Calculated properties

compound  symmetry  system  measured  theory  remark  result
intermetallic CoPd  #187  constrained to the CoAg lattice  unstrained CoPd (alloy, Fm-3m): saturation moment per atom = 1.165 μB (magnetic induction)  GGA-PBEsol  -  total magnetic moment per atom 1.14 μB/atom
copper gallium sulfide (CuGaS2)  #166  (0001) plane strained biaxially by +1.5%  -  DFT-LDA  -  N(E) within ~0.2 eV of EF 0.370 states/eV per atom; Fermi velocity averaged over the Fermi surface 4.273 10⁵ m/s; energy relative to the unstrained structure 3.986 meV per atom; average in-plane stress (σxx + σyy)/2 (tensile > 0) 2.710 GPa
gamma-HTi  #131  (001) plane strained biaxially by +3%  -  GGA-PBE  -  out-of-plane strain ε⊥ for the (001) orientation -2.780 %
Ge3O6S  #63  at 2 GPa  -  GGA-PBE  -  conduction-band effective mass 0.61 m0
hafnium tantalum nitride (HfTaN2)  #187  -  -  SevenNet-0 (machine-learned potential)  -  volume 11.1 Å^3/atom
SeTeZn2  #160  -  -  r2SCAN meta-GGA  -  lowest zone-center optical phonon frequency (negative if imaginary) 48.98 cm-1
yttrium indium nitride (Y3In4N7)  #12  constrained to the Y3Sc4N7 lattice  -  r2SCAN meta-GGA  -  computed smallest direct gap 2.051 eV
gold cobalt oxide (AuCoO2)  #166  -  -  MACE-MPA-0 (machine-learned potential)  -  volume 11.7 Å^3/atom
GeMgN2  #156  -  -  MACE-MPA-0+D3(BJ) (machine-learned potential)  without LO-TO splitting  top zone-centre optical mode 805 cm-1
zirconium titanium silicide (ZrTiSi4)  #12  -  -  PET-MAD-S 1.6 (machine-learned potential)  -  volume 15.5 Å^3/atom
Pb2ZrTaO6  P4/mmm  at 8 GPa  -  r2SCAN meta-GGA  -  unit-cell edge length a 5.744 Å; unit-cell parameter c 4.055 Å; crystal density 9.713 g/cm³; mean nearest-neighbour distance 2.171 Å; distance from tantalum to the closest atom in its first coordination shell 1.977 Å; longest Ta bond length in the first coordination shell 2.028 Å
wurtzite CdS  P63mc  +1% biaxial strain in the (0001) plane  CdS (F-43m): highest zone-centre phonon = 246 cm⁻¹ (film, 4.1 nm, 100 K, in situ resonant Raman)  GGA-PBE  without LO-TO splitting  top zone-centre optical mode 281 cm-1
LaYGa2O6  P4/mmm  at 12 GPa  -  rSCAN  -  conduction-band effective mass 0.54 m0
GeSn2SSe2  P3m1  -  -  DFT-LDA  -  volume 23.2 Å^3/atom
WHfS3Te  P3m1  -  -  r2SCAN+rVV10  -  N(E) within ~0.2 eV of EF 0.403 states/eV per atom
Na3BrI2  P-3m1  +2% biaxial strain in the (0001) plane  -  GGA-PBEsol  -  volume 31.2 Å^3/atom